Calculated properties

compound  symmetry  case  functional  result  observed
zinc-blende MgTe  -  uniaxially strained by -1.2% along [001]  HSE06 hybrid DFT  calculated direct gap Eg,dir 3.235 eV  unstrained MgTe (F-43m): band gap = 3.67 eV (2 K)
monoclinic Al₂Ni₃Co  #10  -  r2SCAN meta-GGA  volumetric mass density 6.987 g/cm^3; mean nearest-neighbor separation 2.458 Å; lattice parameter a 4.133 Å; b-axis lattice constant 2.722 Å; lattice constant c 6.193 Å; cell angle beta (conventional cell) 99.68 °  -
tetragonal RbNaS  #131  -  DSH  calculated direct gap Eg,dir 3.977 eV  -
cubic ordered In₀.₂₅Al₀.₇₅P  #215  -  HSE06 hybrid DFT  calculated band-gap energy 2.43 eV  -
trigonal Sn₂V₆O  #164  -  DFT (PBEsol)  cell volume per atom 13.7 Å^3/atom  -
Ti2CoRuPt2Al2  C222  -  HSE06 hybrid DFT  net magnetic moment μ 0.26 μB/atom  -
Ra2ZnTeO6  Fm-3m  -  DFT-LDA  cell volume per atom 13.5 Å^3/atom  -
orthorhombic Hf₂N  #58  -  SevenNet-0 (machine-learned potential)  formation energy per atom -1.30 eV/atom  -